Calculated properties

We ran DFT (PBE) on orthorhombic HfZrVTiO8 [Cmm2, orthorhombic] and found that its mean distance from V to its 6 nearest neighbours is 2.002 Å.

We ran PBE+D2 on monoclinic Ge3SnSi2N8 [Pm, monoclinic] (remark: doubtful: it includes the strain energy of another functional's geometry) and found that its energy of formation is -0.4 eV/atom.

We ran DFT (PBE) on a 2D form of MoSTe and found that its lattice constant a is 3.362 Å and its height between the outermost atoms is 3.375 Å.

We ran DFT (PBEsol) on the (100) surface of GaAl [Aem2] (4.6 Å film) (remark: doubtful: it includes the strain energy of another functional's geometry) and found that its surface energy is 0.8 J/m2.

We ran DFT (PBEsol) on the (10-10) face of hexagonal MgS [P6_3mc, hexagonal] (3.4 Å thick film) and found that its theoretical smallest direct gap is 3.864 eV.

When the (010) surface of HfZrN [Cmmm] (15.4 Å film) is calculated with DFT (PBE), the surface energy is 2.1 J/m2.

When a neutral S vacancy (site 3 of 6) in WMoS3Se [P3m1] (36-atom cell) is calculated with HSE06@PBE (remark: doubtful), the theoretical widest gap near the Fermi level is 0.633 eV.

We ran EAM (force field) on cubic Fe [Im-3m, cubic] and found that its volume is 12 Å³/atom. Measurements on it find a volume of 11.78 Å³/atom (298 K, diffraction).